With DFT (r2SCAN), we obtain for AlCo$_{3}$Nb$_{2}$ (10-11) (space group No. 194) a specific surface energy of 2.63 J/m2. With DFT (r2SCAN), we obtain for PdScSi (space group No. 62) a net spin moment of 0.00 Bohr magnetons per atom. With DFT (r2SCAN), we obtain for Al$_{2}$Ti$_{6}$O (311) (space group No. 225) an electron work function of 3.87 eV. With DFT (r2SCAN), we obtain for Hf$_{4}$Ge$_{2}$N$_{3}$ (01-15) (space group No. 164) an electron work function of 3.70 eV. With rev-vdW-DF2, we obtain for CaTl$_{2}$Se$_{2}$ (space group No. 166) a cell volume per atom of 30.2 A^3/atom. Calculations on SnIn$_{2}$ZnN$_{4}$ (space group No. 121) with hybrid DFT (HSE06) yield a net spin moment of 0.00 Bohr magnetons per atom. With RPBE, we obtain for the (110) surface of Li8Sr (space group I4/mmm) a RPBE ΔE$_{ads}$(*N) of -1.39 eV. Calculations on SiC (silicon carbide) (space group No. 156) with DFT (r2SCAN) yield a cell volume per atom of 10.5 A^3/atom. As measured, SiC (R3m) has a volume of 10.33 Å³/atom (diffraction). Calculations on K2CaOsO6 (space group Fm-3m) with DFT (r2SCAN) yield a cell volume per atom of 14.3 A^3/atom. With DFT (r2SCAN), we obtain for SrBaC$_{3}$ (space group No. 11) a K$_{0}$ of 55 GPa. Calculations on GdSiSe3 (space group P21/c) with DFT (r2SCAN) (remark: the magnetic order is undecided) yield a maximum local moment m$_{max}$ of 7.00 μ_B, a μ_0M_s of 0.00 T and a ferromagnetic stabilization energy relative to the lowest competing magnetic order of -1 meV per magnetic atom. With DFT (r2SCAN), we obtain for Cu5Hg4Si (space group Cmmm) a net spin moment of 0.00 Bohr magnetons per atom. With DFT (r2SCAN), we obtain for Mg$_{2}$SeS (space group No. 166) a D$_{calc}$ of 3.50 g/cm3, an E$_{hull}$ (compound itself excluded from the hull) of 20 meV/atom and an atomisation energy per atom of 3.78 eV/atom. With r²SCAN+rVV10, we obtain for Sc$_{5}$Ge$_{4}$Se$_{14}$ (space group No. 12) a cell volume per atom of 24.9 A^3/atom. With r²SCAN+rVV10, against HSE06's band edges, we obtain for hydrogen in an interstitial position (H$_\text{i}$) in PtPbF$_{6}$ (space group No. 148) a donor CTL below the CB minimum of 1.56 eV, an acceptor energy level E$_{A}$ measured from the top of the valence band of 2.63 eV and a deepest defect level measured from the nearest band edge of 1.56 eV. Calculations on MoMg$_{6}$Te$_{35}$O$_{78}$ (space group No. 1) with DFT (r2SCAN) (remark: the magnetic order is undecided) yield a net spin moment of 0.02 Bohr magnetons per atom. With HSE06+D3, we obtain for Sn$_{3}$PbCs$_{8}$Te$_{12}$ (space group No. 10) a cell volume per atom of 40.1 A^3/atom. With DFT (r2SCAN), we obtain for MoTi$_{11}$Pb$_{12}$O$_{35}$F (space group No. 99) a ΔH$_{f}$ of -2.48 eV/atom. Calculations on MgLi$_{2}$GeSe$_{4}$ (space group No. 121) with r²SCAN+rVV10 yield a net spin moment of 0.00 Bohr magnetons per atom. With DFT (r2SCAN), we obtain for Pt3Cd7 (space group R3) a cell volume per atom of 21.8 A^3/atom. Calculations on a neutral vacant tellurium site (Vac$_\text{Te}$) in Sr$_{4}$GeTe$_{2}$ (space group No. 62) with r²SCAN+rVV10 yield a total magnetic moment change ΔM upon vacancy formation of 0.00 μ_B. With HSE06+D3, we obtain for (NH4)2ThW6(S2)6S2Cl14 (space group R-3) a theoretical band gap of 3.27 eV. Calculations on ScCu$_{3}$O$_{6}$ (001) (space group No. 12) with r²SCAN+U+rVV10 yield a specific surface energy of 0.34 J/m2. Calculations on Nb$_{2}$Sc$_{2}$N$_{5}$H (30-1) (space group No. 5) with DFT (r2SCAN) (remark: on (30−1), with the saddle 0.46 eV below the gas) yield a NH$_{3}$ dissociation barrier starting from the gas-phase molecule at the r2SCAN level of 0.00 eV.